Calculated properties

formula & space group & case & functional & remark & V/N [A^3/atom] & measured \\
\hline
NaS & P63/mmc & started as NiAs type & PBE & - & 20.6 & NaS (R-3m): volume 26.23 Å³/atom (diffraction) \\
Hf$_{2}$TiSe$_{6}$ & P$\bar{3}$m1 & (11$\bar{2}$0) in-plane biaxial strain of +1.6% & PBE+D3(BJ) & - & 23.6 & - \\
ZrWN$_{2}$ & P$\bar{6}$m2 & - & PBEsol & - & 10.9 & - \\
In$_{6}$PAs$_{4}$Sb & R3 & ε_[1$\bar{1}$00] = -0.5%, uniaxial & PBE & - & 30.0 & - \\
Pb$_{2}$SbNbO$_{6}$ & Amm2 & - & SevenNet-0 (machine-learned potential) & - & 16.8 & - \\
HfTaWC3 & C2/c & - & PBE & - & 11.3 & - \\
PtAg3 & Pm-3m & +1.5% biaxial strain in the (001) plane & r2SCAN & - & 16.8 & - \\
CoCu2Al6 & P-3m1 & - & PET-OMat-S (machine-learned potential) & - & 15.8 & - \\
ordered Zr$_{0.25}$Ti$_{0.75}$Si & Pm & - & PBE & - & 15.7 & - \\
SnCdS$_{2}$ & P4/mmm & ε_[100] = +3%, uniaxial & PBEsol & - & 21.7 & - \\
Ti$_{3}$N$_{2}$O$_{3}$ & Cmc2$_{1}$ & - & WC & - & 11.4 & - \\
SnO & P6$_{3}$mc & - & rev-vdW-DF2 & - & 20.1 & SnO (P4/nmm): volume 18.13 Å³/atom (296 K, diffraction) \\
hcp Ir & P63/mmc & -1% biaxial strain in the (0001) plane & PBE & - & 14.4 & unstrained Ir (Fm-3m): volume 14.15 Å³/atom (diffraction) \\
W2Ta2Si3Ge & Pmm2 & - & BLYP & doubtful: it relaxed to a cell whose proportions differ from the given one's by over 8% & 16.7 & - \\
Ga$_{2}$AlBP$_{4}$ & Pm & (001) in-plane biaxial strain of -1.5% & PET-MAD-S 1.6 (machine-learned potential) & - & 17.6 & - \\
Fe$_{4}$Ti$_{4}$Ge$_{5}$Sn$_{2}$ & Fmm2 & - & PBE & - & 15.5 & - \\
ordered NaTa$_{0.5}$Nb$_{0.5}$O$_{3}$ & R$\bar{3}$ & ε_[0001] = -3%, uniaxial & PET-MAD-S 1.6 (machine-learned potential) & - & 11.6 & - \\
W$_{3}$Co$_{3}$SnGeSi$_{2}$ & Pm & - & PET-OMat-S (machine-learned potential) & - & 14.8 & - \\
alpha-BiB$_{3}$O$_{6}$ & C2 & ε_[001] = -1.6%, uniaxial & PET-OMAD-S (machine-learned potential) & - & 11.5 & unstrained BiB3O6 (C2): volume 11.13 Å³/atom (diffraction) \\
thortveitite-type Cd$_{2}$As$_{2}$O$_{7}$ & C2/m & (001) in-plane biaxial strain of -0.75% & LDA & - & 13.3 & unstrained Cd2As2O7 (C2/m): volume 13.55 Å³/atom (293 K, diffraction) \\
InGaAlAs$_{3}$ & P3m1 & - & SevenNet-0 (machine-learned potential) & - & 25.6 & - \\
TaVS$_{5}$ & P2$_{1}$/m & - & optB86b-vdW & - & 26.0 & - \\
KMgSb & P4/nmm & - & rSCAN & - & 32.0 & volume 31.65 Å³/atom (diffraction) \\
HfWSe4 & Pc & - & PET-MAD-S 1.6 (machine-learned potential) & - & 22.1 & - \\
ordered Pt$_{2}$Ge$_{0.5}$Si$_{0.5}$ & C2/m & - & PET-OMat-S (machine-learned potential) & - & 16.4 & - \\
beta-tridymite SiO$_{2}$ & P6$_{3}$/mmc & - & Vashishta (force field) & - & 17.1 & volume 15.23 Å³/atom (diffraction) \\
Mn$_{6}$Pt$_{5}$Ni & Pmmm & - & PBE & - & 14.7 & - \\
ZrSe$_{2}$ & P2$_{1}$/c & - & GFN1-xTB (tight binding) & - & 23.3 & - \\
WCoPtNi & Pmmm & - & MACE-MPA-0 (machine-learned potential) & - & 13.2 & - \\
TiAlNb$_{5}$Ru$_{7}$ & Amm2 & - & PET-OMat-S (machine-learned potential) & - & 15.6 & - \\
LiMnPO4 & P-421m & - & SevenNet-l3i5 (machine-learned potential) & not the ground state & 13.3 & LiMnPO4 (Pnma): volume 10.81 Å³/atom (diffraction) \\
ScAgSn & P$\bar{6}$2m & - & PBEsol & - & 20.7 & volume 20.94 Å³/atom (293 K, diffraction) \\